As measured, CuY (Pm-3m) has a C11 of 116 GPa, a C12 of 47.7 GPa and a C44 of 32.3 GPa (300 K, experiment quoted from Morris et al. 2004). r2SCAN predicts that B2 CuY has a density of states within about 0.4 eV of the Fermi energy of 0.614 states/eV per atom, a G_Hill of 37.17 GPa, a Young's modulus (Voigt–Reuss–Hill average) of 95.62 GPa, a c11 of 124.5 GPa, a c12 of 49.69 GPa and a c44 of 37.02 GPa.
PBEsol predicts that rhombohedral Sc2BiLaO6 in R3 has a cell volume per atom of 13.3 Å3/atom.
TM predicts that tetragonal Rh2TaMg in P4/mmm has an enthalpy of formation of -0.51 eV/atom.
r2SCAN predicts that trigonal PbCa2Te3 in P-3m1 (remark: doubtful) has an electron band mass of 0.27 m_0.
Measurements on unstrained ReB2 (P63/mmc) find a density of 12.669 g/cm³ (X-ray). r2SCAN predicts that rhombohedral ReB2 in R-3m ((10-10)-plane biaxial strain: +0.8%) has a lattice constant a of 2.960 angstrom, a c-axis length of 21.15 angstrom, a calculated density of 12.82 g/cm3, a ⟨dNN⟩ of 1.915 angstrom, a minimum distance from Re to its nearest neighbors of 2.175 angstrom and a longest center-to-vertex distance in the Re coordination polyhedron of 2.504 angstrom.
PBEsol predicts that rhombohedral Mo2N in R-3m (P = 8 GPa) (remark: without LO-TO splitting) has a highest phonon wavenumber at q = 0 (without LO–TO splitting) of 659 cm⁻¹.
WC gives Ba2Ag2SeTeF2 in P4mm a harmonic average of the effective mass of holes over crystal directions of 0.505 m_0.
AM05 gives monoclinic Cu4Co in C2/m a calculated VBM–CBM gap of 0.00 eV.